C16H8Cl3Cu2N4S4Se4 (P-1): calculated and measured properties

Volume
- calculated, r²SCAN+rVV10: 14.24 Å³/atom
- measured: 14.61 Å³/atom (293 K, diffraction)
- measured: 14.44 Å³/atom (120 K, diffraction)